First-principles data

InAl₅P₂As₄ in No. 156 by HSE06 → volume 22.9 Å³/atom
TiAu4 in I4/m, +1% biaxial strain in the (001) plane by GGA-PBEsol → volume 16.6 Å³/atom
CSe₂ in No. 136, at 1.5 GPa by r²SCAN+D3(BJ) → volume 26.1 Å³/atom
M-type LuTaO₄, +2% biaxial strain in the (100) plane by PET-OMat-S (machine-learned potential) → volume 12.3 Å³/atom [measured: unstrained LuTaO4 (P2/c): volume 11.92 Å³/atom (diffraction)]
Ta₄AlW₅ in No. 123, +1.2% biaxial strain in the (100) plane by MACE-MPA-0 (machine-learned potential) → volume 16.9 Å³/atom
Ag7Pb in Fm-3m by HSE06 → volume 19.0 Å³/atom
Cu₃Al₅ in No. 12, at 8 GPa by EAM (force field) → volume 12.8 Å³/atom
Ti2Nb4Mo8AlAg in C2/m, +1.6% uniaxial strain along [100] by r²SCAN → volume 16.3 Å³/atom
LiCa₂AgCl₆ in No. 146, +2% biaxial strain in the (0001) plane by GGA-PBEsol → volume 24.0 Å³/atom
MnCo₄Ni₄ in No. 139 by HSE06 (remark: doubtful) → volume 12.2 Å³/atom
MoZn₆ in No. 225 by LDA → volume 14.9 Å³/atom
WRu₅Al₄ in No. 123, at 5 GPa by MS-PBEl → volume 13.4 Å³/atom
TiCoIrAl in No. 93 by GGA-PBEsol → volume 13.2 Å³/atom
La6Sn3O2 in I4/mmm by MACE-MPA-0 (machine-learned potential) → volume 29.3 Å³/atom
B1 YN, -0.5% biaxial strain in the (111) plane by r²SCAN → volume 14.6 Å³/atom [measured: unstrained YN (Fm-3m): volume 14.65 Å³/atom (diffraction)]
MnMo5 in Cmmm by r²SCAN (remark: not the ground state) → volume 15.3 Å³/atom
MgCdHg₂Se₄ in No. 156, P3m1 order with 30% unlike pairs by r²SCAN → volume 28.6 Å³/atom
Ga₂TeSe in No. 156 by r²SCAN+D3(BJ) → volume 27.3 Å³/atom
InGaAsSb in No. 123, at 0.5 GPa by HSE06 → volume 23.3 Å³/atom
In₄Ga₃P₅As₂ in No. 160 by PET-OMat-S (machine-learned potential) → volume 20.1 Å³/atom
InGa₇Se₅S₃ in No. 156, at 4.5 GPa by r²SCAN+D3(BJ) → volume 21.6 Å³/atom
perovskite MnTiO₃ by rigid-ion Morse (force field) (remark: not the ground state) → volume 10.6 Å³/atom [measured: MnTiO3 (R-3): volume 10.89 Å³/atom (diffraction)]
Sc₂IrCoGa₄ in No. 38, +1% biaxial strain in the (001) plane by SevenNet-0 (machine-learned potential) → volume 16.5 Å³/atom
Fe₂IrB₃ in No. 155 by PET-OMat-S (machine-learned potential) → volume 9.1 Å³/atom